Calculated properties

At the DFT (LDA) level, Mg₂SSe (space group I4̄2d, tetragonal) shows a volume per atom of 23.5 Å^3/atom.
According to DFT (PBEsol), Rb₂Na₂HgAs₂ (space group R3̄m, rhombohedral) has a G_VRH of 4.95 GPa, a polycrystalline Young's modulus (Hill) of 13.50 GPa, a second-order elastic constant C11 of 26.24 GPa, a second-order elastic constant C12 of 9.12 GPa and a second-order elastic constant C13 of 10.32 GPa.
According to rVV10, SnFBr (space group C2/m, monoclinic) has a volume per atom of 22.7 Å^3/atom.
At the rigid-ion Morse (force field) level, Al₂GeO₅ (space group Cmcm, orthorhombic) (remark: doubtful: it relaxed to a cell whose proportions differ from the given one's by over 8%) shows a bulk modulus B0 of 207 GPa.
At the DFT (PBEsol) level, SrTa₂S₅O (space group Cm, monoclinic) (+2% uniaxial deformation along [001], cell otherwise fixed) shows a calculated band gap of 1.23 eV.
At the DFT (LDA) level, Ir₄Tl₄AlB (space group C2/m, monoclinic) shows a N(E) within ~0.2 eV of EF of 0.360 states/eV per atom.
According to DFT (PBEsol), Ba2IrZnN (space group P4/mmm) (-1% uniaxial strain along [110]) (remark: without LO-TO splitting) has a highest optical phonon frequency at Γ of 822 cm^-1.
At the DFT (LDA) level, ScAlN₂ (space group R3m, rhombohedral) (keeping the GaAlN₂ lattice) shows an average electron effective mass of 1.10 m_0.
At the DFT (r2SCAN) level, TiMo2Ru (space group Immm) shows a density of 9.383 g/cm^3, a mean nearest-neighbor separation of 2.661 Å, a lattice parameter along the a axis of 3.109 Å, a b lattice parameter of 4.320 Å, a lattice parameter c of 8.981 Å and an avg. NN distance at the Mo site (14 neighbors) of 2.875 Å.
According to Stillinger-Weber (force field), Cd₇S₅Se₂ (space group R3m, rhombohedral) has a G_VRH of 38.18 GPa, a polycrystalline Young's modulus (Hill) of 94.16 GPa, a second-order elastic constant C11 of 112.5 GPa, a second-order elastic constant C12 of 33.81 GPa, a second-order elastic constant C13 of 30.12 GPa and a second-order elastic constant C33 of 116.3 GPa.
According to PET-OMat-S (machine-learned potential), Ge₇S₂Se₂Te₃ (space group R3̄m, rhombohedral) has a volume per atom of 23.8 Å^3/atom.
According to MACE-MPA-0 (machine-learned potential), Hf₂MnNi (space group Immm, orthorhombic) has a volume per atom of 15.9 Å^3/atom.
According to HSE12+SOC, Zn₂Y₆Ga₃Si (space group I4mm, tetragonal) (keeping the Mg₂Y₆Ga₃Si lattice) has a calculated band gap of 0.00 eV.
At the MACE-MPA-0 (machine-learned potential) level, chalcopyrite ZnGeP2 (space group I-42d) (+2.4% biaxial strain in the (001) plane) shows a volume per atom of 20.9 Å^3/atom. As measured, unstrained ZnGeP2 (I-42d) has a volume of 20.05 Å³/atom (diffraction).
According to HISS, gamma'-molybdenum monocarbide has a frequency of the lowest Γ-point optical mode (negative values denote imaginary frequencies) of 161.1 cm^-1.
According to r2SCAN+rVV10+SOC, HfVS₂Te₂ (space group P6̄m2, hexagonal) has a N(E) within ~0.2 eV of EF of 0.342 states/eV per atom, a highest spin moment of any atom of 1.270 μB and a magnitude of the largest atomic orbital magnetic moment of 0.004 μB.
At the hybrid DFT (HSE06) level, La₆Te₄SO (space group C2/m, monoclinic) (P = 4 GPa) shows a volume per atom of 27.5 Å^3/atom.
According to BEEF-vdW, PdAu₄Sn (space group C2/m, monoclinic) (biaxial ε∥ = +0.75%, (010) plane) has a volume per atom of 19.1 Å^3/atom.
At the hybrid DFT (HSE06) level, r-boron monosulfide (space group R3̄m, rhombohedral) shows a calculated band gap of 2.96 eV. As measured, it has a band gap of 3.1 eV (rhombohedral layered r-BS, powder, 300 K, UV-visible absorption spectroscopy).
At the r2SCAN+rVV10 level, Be₂SnSiAs₄ (space group I4̄, tetragonal) (+1.6% biaxial (110) strain at constant perpendicular cell length) shows a ΔE vs. the undeformed cell of 6.078 meV atom⁻¹ and an average in-plane normal stress (+ tensile, − compressive) of 2.890 GPa.
According to MS0, ScGaAlN3 (space group P-3m1) has an average electron effective mass of 0.41 m_0.
At the DFT (r2SCAN) level, BaCrF₆ (space group R3̄m, rhombohedral) (biaxial ε∥ = +0.5%, (0001) plane) shows a highest spin moment of any atom of 1.783 μB, a ΔE vs. the undeformed cell of 0.322 meV atom⁻¹ and an average in-plane normal stress (+ tensile, − compressive) of 0.645 GPa.
At the DFT (r2SCAN) level, LuInSi₂O₇ (space group C2, monoclinic) shows an average electron effective mass of 0.46 m_0.
At the r2SCAN+rVV10 level, MoNi₂ (space group C2/c, monoclinic) (remark: without LO-TO splitting) shows a highest optical phonon frequency at Γ of 276 cm^-1.